At the DFT-PBEsol level, a 2D form of SnCuO2 (-1.6% uniaxial strain along the shortest lattice vector) (remark: doubtful) shows a workfunction of 5.05 eV.
According to DFT-PBEsol, MnFe2Co4Ni5 [Pmmm] (+3.6% uniaxial strain along [001]) has a distance from Fe to its farthest first-shell neighbor of 2.492 Å and an average lateral strain of -1.160 %.
At the PET-OMAD-S (machine-learned potential) level, InGa3Al2N6 [Cm] (biaxially strained by +2% in the (001) plane) shows a cell volume per atom of 12.0 A^3/atom.
According to DFT (r2SCAN), L10 TiGa [P4/mmm] (-2.4% biaxial strain in the (001) plane) has a cell volume per atom of 15.1 A^3/atom.
According to RPBE, rock-salt InN [Fm-3m] has a cell volume per atom of 13.2 A^3/atom. As measured, InN (P63mc) has a volume of 15.39 Å³/atom (diffraction).
At the AM05 level, VS2 [Pbcn] (remark: doubtful: it includes the strain energy of another functional's geometry) shows an energy per atom referenced to the P42/mnm structure of -61.01 meV per atom.
At the DFT-PBE level, spinel MgTi2O4 (biaxially strained by -1.6% in the (001) plane) shows a DOS near EF (about ±0.4 eV) of 0.572 states/eV per atom, a strain energy per atom of 3.301 meV per atom and an average of the two in-plane principal stresses (tension taken as positive) of -3.248 GPa.
According to DFT (r2SCAN), Ag2SnCSiO7 [P21/m] has an effective mass of electrons of 0.44 m0.
At the DFT (LDA) level, ordered MgSe0.25Te0.75 [P3m1] (biaxially strained by -1.5% in the (0001) plane) shows a lattice parameter a of 4.366 Å, a c-axis length of 14.59 Å, a ρ_calc of 3.852 g cm⁻³, an average nearest-neighbour interatomic distance of 2.663 Å, a minimum first-shell coordination distance d_min of Se of 2.542 Å and a distance from Se to its farthest first-shell neighbor of 2.611 Å.
According to DFT (LDA), CaCO3 [P321] (remark: doubtful: it includes the strain energy of another functional's geometry) has a ΔEf of -2.51 eV per atom. As measured, CaCO3 (marble (calcite), R-3c) has a formation enthalpy of -1207 kJ/mol (298 K).
According to SevenNet-l3i5 (machine-learned potential), PtNi3Si4 [Pmc21] has a cell volume per atom of 12.9 A^3/atom.
At the r2SCAN0 level, rutile TiO2 [P42/mnm] shows a theoretical energy gap of 4.38 eV. In the lab, it shows a band gap of 3.0 eV (rutile).
At the DFT (LDA) level, BaCdVO4 [I4mm] shows a cell volume per atom of 12.8 A^3/atom.
According to DFT (r2SCAN), YF3 [Fm-3m] has a cell volume per atom of 10.5 A^3/atom. Experimentally, YF3 (Pnma) has a volume of 11.95 Å³/atom (diffraction).
At the DFT-PBE level, RuCo [C2/m] (under uniaxial strain of +1.5% in the [010] direction) shows a lattice parameter a of 9.348 Å, a b-axis lattice constant of 2.687 Å, a c-axis length of 4.449 Å, a ρ_calc of 10.76 g cm⁻³, an average nearest-neighbour interatomic distance of 2.536 Å and a minimum first-shell coordination distance d_min of Co of 2.516 Å.
At the DFT (r2SCAN) level, a 2D form of HfSnZr2Te8 (remark: doubtful) shows a DOS near EF (about ±0.2 eV) of 0.237 states/eV per atom.
At the DFT-PBE level, HfSnO4 [Cmmm] shows a minimum optical phonon frequency ω_min at the Γ point (imaginary modes negative) of 113.5 cm^-1.
According to r2SCAN+D3(BJ), Se [P3121] (biaxially strained by -2.4% in the (0001) plane, cell otherwise fixed) (remark: doubtful: it relaxed to a cell whose proportions differ from the given one's by over 8%) has a theoretical energy gap of 1.02 eV. In experiments on unstrained Se (P3121), the band gap is 1.8 eV (298 K).
At the PET-OMAD-S (machine-learned potential) level, NiAs-type TiTe [P63/mmc] shows a ΔEf of -0.69 eV per atom.
According to hybrid DFT (HSE06), a 2D form of CdMnCl4 (+1.2% in-plane biaxial strain) has an electron affinity (EA) of 3.23 eV.
At the DFT-PBEsol level, TaPtAl2 [Pmc21] shows a ΔEf of -0.46 eV per atom.
At the DFT (LDA) level, SbGaSeTe2 [R3m] shows a DOS near EF (about ±0.2 eV) of 0.180 states/eV per atom.
At the DFT (LDA) level, SnSSe [C2] shows a cell volume per atom of 24.0 A^3/atom.
According to MACE-MPA-0 (machine-learned potential), sulvanite-type Cu3NbS4 (remark: without LO-TO splitting) has a top zone-centre optical mode of 408 cm^-1. In the lab, it shows a highest zone-centre phonon of 440 cm⁻¹ (infrared reflectivity).
At the MACE-MPA-0 (machine-learned potential) level, Fe3PdN [Pm-3m] (+3% biaxial strain in the (001) plane) shows a strain energy per atom of 14.28 meV per atom and an average of the two in-plane principal stresses (tension taken as positive) of 6.451 GPa.
At the SevenNet-0 (machine-learned potential) level, LaYCu2O4 [C2/m] shows a G_Hill of 25.58 GPa, a Hill-averaged Young's modulus of 70.92 GPa, a Poisson's ratio from the Hill-averaged bulk and shear moduli of 0.386, a polycrystalline longitudinal elastic wave velocity vl of 5.198 km/s, a polycrystalline transverse sound velocity of 2.238 km/s and a θD^el of 292.6 K.
At the WC level, BiSbSe3 [Cc] (remark: doubtful: the gap is so narrow that the bands may be inverted) shows an effective mass of electrons of 0.44 m0.
According to DFT-PBE, CdNiSi2O6 [C2/c] has a ΔEf of -2.00 eV per atom.
According to GW (G₀W₀@PBE), MgHgZnS3 [P3m1] has a theoretical energy gap of 1.60 eV.
According to DFT-PBE, ScYO3 [R32] (remark: doubtful) has a reciprocal of the direction-averaged inverse hole effective mass of 1.947 m0.
At the hybrid DFT (HSE06) level, a 2D form of GaS shows a theoretical energy gap of 3.13 eV.
At the SevenNet-l3i5 (machine-learned potential) level, BaSrInTaO6 [F-43m] shows a minimum optical phonon frequency ω_min at the Γ point (imaginary modes negative) of -123.4 cm^-1.